Simulation summary

[SevenNet-0 (machine-learned potential)] Al2 Bi1 La1 O6 (#164): bulk modulus B = 156 GPa
[RPBE] Mn2 Mo1 O7 Si1 (#8): magnetization M = 0.91 μB per atom
[vdW-DF-cx] buetschliite (K2CaC2O6): electron effective mass m* = 1.16 m_e
[DFT-r2SCAN] InGaNAs (P3m1), -1% biaxial strain in the (11-20) plane: D(E) averaged from about 0.2 eV below to about 0.2 eV above EF = 0.073 states/eV per atom, E(ε) − E(0) = 2.237 meV/atom, average in-plane stress (tensile positive) = -1.868 GPa
[DFT-r2SCAN] bcc Fe (Im-3m): C12 = 140.1 GPa, C44 = 97.17 GPa, maximum atom-resolved spin moment = 2.777 μB [measured: C12 = 146 GPa (single crystal, derived from measured Young's and shear moduli), C44 = 116.4 GPa (bcc, single crystal, 298 K), ordered moment = 2.22 μB (bcc, for Fe, polarised neutron diffraction)]
[DFT-PBEsol] Hf2 S1 (#194), -2.4% biaxial strain in the (0001) plane, other dimensions held: D(E) averaged from about 0.2 eV below to about 0.2 eV above EF = 0.429 states/eV per atom, E(ε) − E(0) = 22.61 meV/atom, average in-plane stress (tensile positive) = -8.195 GPa
[DFT-PBEsol] cubic perovskite CsPbBr3, +1.8% shear strain between [110] and [001] (remark: without LO-TO splitting): ω_max(Γ) = 103 1/cm
[DFT-PBEsol] B2 NiAl, +1.6% biaxial strain in the (111) plane: unit-cell parameter a = 2.886 Å, ρ = 5.919 g cm⁻³, ⟨dNN⟩ = 2.461 Å, shortest bond length from Al to its first coordination sphere = 2.461 Å, longest Al bond length in the first coordination shell = 2.512 Å, ε⊥ (normal to the (111) plane) = -0.752 % [measured: unstrained NiAl (Pm-3m): a = 2.887 Å (298 K), density = 5.86 g/cm³]
[WC] RbKCa2F6 (Fm-3m), +3% uniaxial strain along [001]: E(ε) − E(0) = 5.314 meV/atom, stress along the uniaxial loading direction (positive for tension) = 3.151 GPa
[PET-OMAD-S (machine-learned potential)] ordered Cd0.2Mg0.8S (#160): C44 = 15.37 GPa, Poisson's ratio (Hill) = 0.367, isotropic aggregate VP = 5.436 km s⁻¹, polycrystalline shear wave velocity = 2.493 km s⁻¹, Debye temperature from elastic wave velocities = 294.2 K
[SevenNet-0 (machine-learned potential)] B2 Mo1 (#194): lowest zone-center optical phonon frequency (negative if imaginary) = 74.49 1/cm
[PET-OMat-S (machine-learned potential)] Al1 As1 Ga1 Sb1 (#8): Debye temperature from elastic wave velocities = 293.8 K
[MS2] Ga3Al2As3Sb2 (I-4m2), at 3 GPa: calculated energy band gap = 0.71 eV
[PBE+U] Fe10 Mg1 O16 Zn1 (#8): average volume per atom = 11.2 A^3/atom
[RPBE] Nb1 Se5 Ta1 (#6): D(E) averaged from about 0.2 eV below to about 0.2 eV above EF = 0.590 states/eV per atom
[DFT-r2SCAN] ZrSnS4, sheet, +1% biaxial strain in its plane: calculated energy band gap = 0.66 eV
[DFT-PBEsol] B2 RuSi, +3.6% shear strain between [001] and [110] (remark: doubtful): D(E) averaged from about 0.2 eV below to about 0.2 eV above EF = 0.111 states/eV per atom
[MACE-MPA-0 (machine-learned potential)] O6 Sn1 Sr1 Ti2 (#225): Hill shear modulus = 96.64 GPa, VRH-averaged elastic modulus E = 246.5 GPa, C11 = 311.1 GPa, C12 = 119.0 GPa, C44 = 97.06 GPa, Poisson's ratio (Hill) = 0.276
[HSE06@PBE] zinc-blende AlAs (#216): calculated energy band gap = 2.10 eV [measured: band gap = 2.16 eV (cubic, indirect)]
[MS2] Bi (#229): average volume per atom = 29.7 A^3/atom [measured: Bi (R-3m): volume = 35.38 Å³/atom (diffraction)]
[SevenNet-0+D3(BJ) (machine-learned potential)] O6 Pb2 Sn1 Ti1 (#14): average volume per atom = 13.0 A^3/atom
[MACE-MPA-0 (machine-learned potential)] Cr1 H1 O2 (#31) (remark: not the ground state): average volume per atom = 8.2 A^3/atom [measured: volume = 7.82 Å³/atom (diffraction)]
[DFT-PBE] O8 Si3 Ti1 (#187), P-6m2 order with 30% unlike pairs: calculated energy band gap = 3.98 eV
[rev-vdW-DF2] Mo3ReS8 (P-6m2), at 1.5 GPa: D(E) averaged from about 0.4 eV below to about 0.4 eV above EF = 0.247 states/eV per atom